Computed values

Formula; Space group; lab value; Functional; Result
Cd2Sn2SiO8; C2/m; -; MACE-MPA-0 (machine-learned potential); V/N 13.4 A^3/atom
Sc4SnC2Se; P-6m2; -; DFT (r2SCAN); V/N 17.5 A^3/atom
InCoSb; F-43m; -; WC; heat of formation -0.07 eV atom⁻¹
InGa2Al2P5; C2221; -; SevenNet-0 (machine-learned potential); V/N 21.8 A^3/atom
vanadium ditelluride; P6₃mc; -; rev-vdW-DF2+SOC; "density of states N(E) averaged over approximately E_F ± 0.2 eV 0.668 states/eV per atom; largest local magnetic moment (spin contribution) 0.806 μB; maximum absolute local orbital moment 0.015 μB"
C15 LuNi₂; -; volume = 14.69 Å³/atom (diffraction); hybrid DFT (HSE06); V/N 14.6 A^3/atom
Ge₂H₆O₂S; Cmcm; -; rVV10; heat of formation -0.17 eV atom⁻¹
MgLa₂TiO₆; R-3; -; RS-DDH; calculated minimum direct energy gap 5.309 eV